Formula & Space group & Case & expt. & Theory & Remark & Result \\
\hline
Sc3In3GaN7 & R3m & - & - & r2SCAN & - & theoretical smallest direct gap 1.353 eV \\
Hf4SiC2P & P-6m2 & - & - & HISS+SOC & - & density of states within about 0.2 eV of the Fermi level 0.248 states/eV per atom \\
Mg₄HfSnO₈ & F4̄3m, #216 & - & - & PET-OMat-S (machine-learned potential) & without LO-TO splitting & top optical phonon 750 cm-1 \\
Al4PAs2Sb & R3m & - & - & PET-OMAD-S (machine-learned potential) & without LO-TO splitting & top optical phonon 417 cm-1 \\
BaMgTl₂Cl₆ & R3̄, #148 & - & - & HSE06 & without LO-TO splitting & top optical phonon 246 cm-1 \\
NaLiCuPS4 & I-4 & +1.6% biaxial strain in the (001) plane, other dimensions held & - & HSE06 & - & theoretical smallest direct gap 3.370 eV \\
Hf2N2Se & P63/mmc & - & - & PBEsol & - & static permittivity 21.3 \\
MoWGe₄ & Cmmm, #65 & - & - & HSE06 & - & energy of formation -0.06 eV/atom \\
ditantalum silicide (Ta₂Si) & I4/mcm, #140 & - & a = 6.157, c = 5.039 Å (Al2Cu type, tetragonal), density = 13.54 g/cm³ (tetragonal, X-ray density) & r2SCAN & - & lattice constant a 6.160 Å; lattice constant c 5.065 Å; density 13.48 g/cm³; mean distance to the nearest neighbour 2.597 Å; mean distance from Si to its 10 nearest neighbours 2.610 Å \\
yttrium oxyselenide (Y₂O₂Se) & P3̄m1, #164 & under biaxial strain of +1.2% in the (0001) plane & - & r2SCAN & - & strain normal to the (0001) plane -0.846 % \\
SrCu₂Se₂ & I4/mmm, #139 & with the lattice vectors of SrCu₂S₂ & - & optPBE-vdW & - & theoretical smallest direct gap 0.866 eV \\
ZrSi₃C₄ & P4̄m2, #115 & - & - & r2SCAN & - & theoretical smallest direct gap 1.138 eV \\
Cs₆OTe₂ & P3̄m1, #164 & - & - & LDA & - & mean electronic relative permittivity 4.679; long-wavelength refractive index (mean over directions) 2.163; birefringence (extraordinary less ordinary index) 0.021 \\
Zr3MoAu2 & P4/mmm & - & - & PBEsol & without LO-TO splitting & top optical phonon 217 cm-1 \\
Ga₃AlN₂P₂ & P3m1, #156 & uniaxially strained by +0.75% along [112̄0] & - & LDA & - & density of states within about 0.2 eV of the Fermi level 0.089 states/eV per atom \\
TaNbAl & I4mm & - & - & AM05 & - & density of states within about 0.2 eV of the Fermi level 1.037 states/eV per atom; mean Fermi velocity 2.801 10⁵ m/s \\
InGaSSe & P3m1 & - & - & r²SCAN+rVV10 & - & theoretical band gap 0.93 eV \\
YOs₂Al₂B & P4/mmm, #123 & - & - & optB88-vdW & - & lowest optical phonon at the zone centre (negative if imaginary) 57.27 cm⁻¹ \\
Fr₂CsCuF₆ & Fm3̄m, #225 & - & - & r2SCAN & - & energy of formation -2.53 eV/atom \\
Hf2SSeTe2 & Imm2 & - & - & r2SCAN & without LO-TO splitting & top optical phonon 255 cm-1 \\
TiSnTe₄ & P3m1, #156 & under biaxial strain of -0.75% in the (0001) plane & - & r²SCAN+rVV10 & - & lattice constant a 3.943 Å; lattice constant c 13.53 Å; density 6.171 g/cm³; mean distance to the nearest neighbour 2.853 Å; shortest distance from Te to its first shell of neighbours 2.797 Å; longest distance from Te to its first shell of neighbours 2.910 Å \\
RuZnGa₂ & P4/mmm, #123 & - & - & r2SCAN & doubtful: it relaxed to a cell whose proportions differ from the given one's by over 8% & resistivity times mean free path, ρλ (mean over directions) 8.440 10⁻¹⁶ Ω m²; resistivity times mean free path, ρλ (in the basal plane) 8.884 10⁻¹⁶ Ω m²; resistivity times mean free path, ρλ (along c) 7.673 10⁻¹⁶ Ω m²; Poisson's ratio (Hill average) 0.350; longitudinal speed of sound in a polycrystal 4.962 km/s; transverse speed of sound in a polycrystal 2.385 km/s \\
Re₂MoS₃Se₂Te & Cm, #8 & - & - & r²SCAN+D3(BJ) & - & volume 20.2 Å³/atom \\
lithium thioindate (LiInS₂) & P3m1, #156 & - & - & PET-MAD-S 1.6 (machine-learned potential) & - & shear modulus (Hill average) 16.17 GPa; Young's modulus (Hill average) 43.91 GPa; elastic constant C11 96.51 GPa; elastic constant C12 47.14 GPa; elastic constant C13 25.06 GPa; elastic constant C33 83.06 GPa \\
SrIn₂I₄ & C2/m, #12 & under 1 GPa pressure & - & PET-OMat-S+D3(BJ) (machine-learned potential) & - & volume 38.6 Å³/atom \\
Ga2In2AlN5 & R-3m & - & - & MACE-MPA-0 (machine-learned potential) & - & elastic constant C44 84.18 GPa; Poisson's ratio (Hill average) 0.303; longitudinal speed of sound in a polycrystal 6.612 km/s; transverse speed of sound in a polycrystal 3.515 km/s; elastic Debye temperature 529.6 K \\
Cu₂ZnSiSe₂Te₂ & Fmm2, #42 & uniaxially strained by +2% along [001] & - & HSE06 & - & theoretical smallest direct gap 1.049 eV; energy relative to the unstrained cell 1.476 meV/atom; uniaxial stress, positive in tension 1.010 GPa \\
Al₂B₂N₂SbAs & Cm, #8 & with the lattice vectors of Ga₂B₂N₂SbAs & - & PET-OMat-S (machine-learned potential) & without LO-TO splitting & top optical phonon 769 cm-1 \\
CuPS3 & P42/mnm & +3.6% uniaxial strain along [001] & unstrained CuPS3 (P42/mnm): band gap = 2.2 eV (298 K, UV-vis diffuse reflectance) & HSE06 & - & theoretical band gap 2.22 eV \\
PoGa2S4 & I4/m & - & - & rVV10+SOC & - & energy of formation -0.62 eV/atom \\
Li₄CuNCl₂ & Immm, #71 & - & - & PBEsol & - & transverse speed of sound in a polycrystal 3.095 km/s; elastic Debye temperature 412.6 K \\
Zr₃Rh₂NiGa₃ & P6̄2m, #189 & - & - & HISS & - & theoretical band gap 0.00 eV \\